DFT results

## MoTaCN (P4/mmm)
GGA-PBEsol results
N(E) within ~0.2 eV of EF: 0.609 states/eV per atom
Fermi-surface average of vF: 5.600 10⁵ m/s

## TiTa3Al2C2 (P3m1)
BLYP results
N(E) within ~0.2 eV of EF: 0.352 states/eV per atom

## L12 YIn3, at 6 GPa
GGA-PBE results
N(E) within ~0.2 eV of EF: 0.443 states/eV per atom

## TaNbSi (P3m1)
GGA-PBE results
N(E) within ~0.2 eV of EF: 0.486 states/eV per atom
Fermi-surface average of vF: 5.196 10⁵ m/s
intraband plasma frequency ωp (isotropic average): 4.735 eV
in-plane Drude plasma frequency: 5.008 eV
intraband plasma frequency ωp (E ∥ c): 4.135 eV
orientationally averaged ρλ figure of merit: 13.47 10⁻¹⁶ Ω m²

## IrO2 (P42/mnm)
GGA-PBEsol results
N(E) within ~0.2 eV of EF: 0.468 states/eV per atom
intraband plasma frequency ωp (isotropic average): 3.955 eV
in-plane Drude plasma frequency: 4.268 eV
intraband plasma frequency ωp (E ∥ c): 3.240 eV
orientationally averaged ρλ figure of merit: 11.82 10⁻¹⁶ Ω m²
in-plane ρ0 × λ (⊥ c): 10.58 10⁻¹⁶ Ω m²

## ordered PdGe0.5Si0.5 (P4/mmm, no. 123)
r²SCAN results
N(E) within ~0.2 eV of EF: 0.421 states/eV per atom
Fermi-surface average of vF: 7.300 10⁵ m/s
C11: 176.9 GPa
C12: 105.7 GPa
C13: 102.2 GPa
C33: 116.1 GPa

## Hf2Pd (I4/mmm, no. 139), -0.5% biaxial strain in the (001) plane
GGA-PBE results
N(E) within ~0.2 eV of EF: 0.642 states/eV per atom
Fermi-surface average of vF: 4.555 10⁵ m/s
strain energy: 0.674 meV per atom
average in-plane stress (σxx + σyy)/2 (tensile > 0): -0.812 GPa

## LiMgPtSn (F-43m)
LDA (VWN) results
N(E) within ~0.2 eV of EF: 0.272 states/eV per atom
Fermi-surface average of vF: 9.675 10⁵ m/s

## ScPt (Pm-3m, no. 221), on the lattice of ScRu
r²SCAN results
N(E) within ~0.2 eV of EF: 0.520 states/eV per atom
Fermi-surface average of vF: 8.392 10⁵ m/s

## Al3NSb2 (I-4m2, no. 119)
r²SCAN+D3(BJ) results
N(E) within ~0.2 eV of EF: 0.101 states/eV per atom

## YZnSn (P63/mmc, no. 194)
GGA-PBE results
N(E) within ~0.2 eV of EF: 0.448 states/eV per atom

## HfZrTiN3 (I4mm, no. 107)
GGA-PBEsol results
N(E) within ~0.2 eV of EF: 0.347 states/eV per atom
Voigt–Reuss–Hill shear modulus: 167.7 GPa
VRH-averaged elastic modulus E: 417.5 GPa
C11: 505.5 GPa
C12: 214.4 GPa
C13: 115.9 GPa

## CaCu5 (P6/mmm, no. 191), on the lattice of YCu5
GGA-PBEsol results
N(E) within ~0.2 eV of EF: 0.428 states/eV per atom
intraband plasma frequency ωp (isotropic average): 6.668 eV
in-plane Drude plasma frequency: 5.756 eV
intraband plasma frequency ωp (E ∥ c): 8.192 eV
orientationally averaged ρλ figure of merit: 8.944 10⁻¹⁶ Ω m²
in-plane ρ0 × λ (⊥ c): 11.18 10⁻¹⁶ Ω m²

## B2 ruthenium monoaluminide (Pm-3m, no. 221), at 3 GPa
MS2 results
N(E) within ~0.2 eV of EF: 0.757 states/eV per atom
Fermi-surface average of vF: 5.728 10⁵ m/s

## delta-titanium(III) nitride, at 2.5 GPa
WC results
N(E) within ~0.2 eV of EF: 0.401 states/eV per atom
Fermi-surface average of vF: 7.332 10⁵ m/s

## elemental potassium (Im-3m, no. 229)
GGA-PBEsol results
N(E) within ~0.2 eV of EF: 0.740 states/eV per atom
Fermi-surface average of vF: 8.282 10⁵ m/s
Voigt–Reuss–Hill shear modulus: 1.31 GPa
VRH-averaged elastic modulus E: 3.53 GPa
C11: 4.23 GPa
C12: 3.53 GPa
experiment: shear modulus = 1.3 GPa (bcc), Young's modulus = 3.53 GPa (bcc, 90 K), C11 = 3.7 GPa (300 K), C12 = 3.15 GPa (bcc, single crystal, 295 K)

## cubic titanium(IV) carbide, at 3 GPa
GGA-PBEsol results
N(E) within ~0.2 eV of EF: 0.149 states/eV per atom
intraband plasma frequency ωp (isotropic average): 3.588 eV
orientationally averaged ρλ figure of merit: 23.84 10⁻¹⁶ Ω m²

## Hf2NbCN2 (P-3m1, no. 164)
RPBE results
N(E) within ~0.2 eV of EF: 0.306 states/eV per atom

## C54 TiSi2 (Fddd), +2% biaxial strain in the (001) plane
GGA-PBEsol results
N(E) within ~0.2 eV of EF: 0.361 states/eV per atom
intraband plasma frequency ωp (isotropic average): 4.999 eV
orientationally averaged ρλ figure of merit: 12.88 10⁻¹⁶ Ω m²
strain energy: 11.52 meV per atom
average in-plane stress (σxx + σyy)/2 (tensile > 0): 6.408 GPa
experiment: unstrained TiSi2 (Fddd): plasma energy = 4.2 eV (optical)

## vanadium diboride (P6/mmm, no. 191), on the lattice of TaB2
r²SCAN results
N(E) within ~0.2 eV of EF: 0.556 states/eV per atom
Fermi-surface average of vF: 3.919 10⁵ m/s
Voigt–Reuss–Hill shear modulus: 147.3 GPa
VRH-averaged elastic modulus E: 330.0 GPa
C11: 462.4 GPa
C12: 41.58 GPa
experiment: unstrained VB2 (P6/mmm): Young's modulus = 510 GPa

## Hf2CuAl (P4/mmm, no. 123), on the lattice of Ti2CuAl
GGA-PBE results
N(E) within ~0.2 eV of EF: 0.459 states/eV per atom
Fermi-surface average of vF: 4.683 10⁵ m/s

## PtAg (P4/mmm, no. 123), on the lattice of PtZn
GGA-PBEsol results
N(E) within ~0.2 eV of EF: 0.810 states/eV per atom
Fermi-surface average of vF: 4.633 10⁵ m/s
C11: 371.4 GPa
C12: 310.8 GPa
C13: 360.4 GPa
C33: 364.3 GPa

## Pt2Ga3 (P-3m1, no. 164)
LDA results
N(E) within ~0.2 eV of EF: 0.218 states/eV per atom

## Li2PtGa (F-43m, no. 216)
r²SCAN results
N(E) within ~0.2 eV of EF: 0.324 states/eV per atom
Fermi-surface average of vF: 9.104 10⁵ m/s

## Hf2Au (I4/mmm, no. 139)
GGA-PBE results
N(E) within ~0.2 eV of EF: 0.363 states/eV per atom
Fermi-surface average of vF: 4.852 10⁵ m/s

## rock-salt scandium(III) nitride (Fm-3m, no. 225), -3.6% biaxial strain in the (001) plane, other dimensions held
GGA-PBEsol results
N(E) within ~0.2 eV of EF: 0.038 states/eV per atom
strain energy: 54.77 meV per atom
average in-plane stress (σxx + σyy)/2 (tensile > 0): -24.22 GPa

## C15 TaV2, +3% biaxial strain in the (001) plane
r²SCAN results
N(E) within ~0.2 eV of EF: 1.154 states/eV per atom
intraband plasma frequency ωp (isotropic average): 2.925 eV
in-plane Drude plasma frequency: 2.777 eV
intraband plasma frequency ωp (E ∥ c): 3.201 eV
orientationally averaged ρλ figure of merit: 12.18 10⁻¹⁶ Ω m²
in-plane ρ0 × λ (⊥ c): 13.55 10⁻¹⁶ Ω m²

## rock-salt HfN (Fm-3m), +1.6% uniaxial strain along [110]
GGA-PBE results
N(E) within ~0.2 eV of EF: 0.310 states/eV per atom
Fermi-surface average of vF: 10.60 10⁵ m/s
intraband plasma frequency ωp (isotropic average): 9.065 eV
orientationally averaged ρλ figure of merit: 6.661 10⁻¹⁶ Ω m²
strain energy: 3.196 meV per atom
applied uniaxial stress (σ > 0 for tension): 5.351 GPa
experiment: HfN (Fm-3m): plasma energy = 8.09 eV (film, 295 K, Drude-Lorentz fit to published optical spectra)

## SrZn2Ge2 (I4/mmm), on the lattice of SrNi2Ge2
RPBE results
N(E) within ~0.2 eV of EF: 0.237 states/eV per atom

## rock-salt LaSb (Fm-3m)
GGA-PBE results
remark: doubtful
N(E) within ~0.2 eV of EF: 0.127 states/eV per atom

## Li2MgPb (Fm-3m, no. 225)
r²SCAN results
N(E) within ~0.2 eV of EF: 0.222 states/eV per atom
Fermi-surface average of vF: 8.849 10⁵ m/s

## RbSe2 (I4/mmm, no. 139)
revPBE results
N(E) within ~0.2 eV of EF: 1.020 states/eV per atom
Fermi-surface average of vF: 2.813 10⁵ m/s